When iridium trioxide in R-3c is calculated with r²SCAN, the density of states within about 0.4 eV of the Fermi level is 0.532 states/eV per atom.
We ran evGW0@r2SCAN on Cs2GeI4 in I4/mmm and found that its computed smallest direct gap is 1.659 eV.
We ran MACE-MPA-0 (machine-learned potential) on Y2CoIr2Pd in C2/m (remark: not the ground state) and found that its shear modulus (Hill average) is 47.09 GPa, its Young's modulus (Hill average) is 126.6 GPa, its Poisson's ratio (Hill average) is 0.344, its longitudinal speed of sound in a polycrystal is 4.196 km/s, its transverse speed of sound in a polycrystal is 2.045 km/s and its elastic Debye temperature is 261.6 K.
When Ga4In3P5As2 in R3m (biaxial ε∥ = -1.5%, (0001) plane) is calculated with PET-MAD-S 1.6 (machine-learned potential), the volume is 22.8 Å³/atom.
We ran GGA-PBEsol on BaYNaSe3 in Cmcm (in the unit cell of BaYAgSe3) and found that its computed smallest direct gap is 1.510 eV.
We ran r²SCAN on Na2AlNiO4 in P2/m (under 6 GPa pressure) (remark: not the ground state) and found that its largest spin moment on one atom is 0.887 μB.
We ran GGA-PBEsol on MgCd2HgS4 in P3m1 and found that its hole mass (harmonic mean over directions) is 0.307 m_e, its shear modulus (Hill average) is 16.86 GPa, its Young's modulus (Hill average) is 46.25 GPa, its elastic constant C11 is 84.41 GPa and its elastic constant C12 is 52.01 GPa.
When La4PSe3 in I4/mmm is calculated with optPBE-vdW, the density of states within about 0.2 eV of the Fermi level is 0.546 states/eV per atom.
We ran HSE06+D3 on C4H6O2S2 in P-1 (under 6 GPa pressure) and found that its lattice constant a is 4.805 Å, its lattice constant b is 5.238 Å, its lattice constant c is 10.03 Å, its density is 2.096 g/cm³, its mean distance to the nearest neighbour is 1.198 Å and its shortest distance from O to its first shell of neighbours is 1.022 Å. In the lab, C4H6O2S2 (P-1) shows a = 5.291, b = 5.784, c = 10.625 Å (single crystal, 153 K, single-crystal X-ray diffraction, on the paper's own axes).
When SnHgSe2 in I-42d is calculated with GW (G0W0@HSE06), the computed band gap is 1.00 eV.
When Ga2SnTe in I-42d (-1.5% uniaxial strain along [100]) is calculated with GGA-PBEsol, the volume is 29.4 Å³/atom.
We ran r2SCAN+D4 on Si2CAs4 in Aea2 (remark: doubtful: it includes the strain energy of another functional's geometry) and found that its formation energy is 0.48 eV/atom.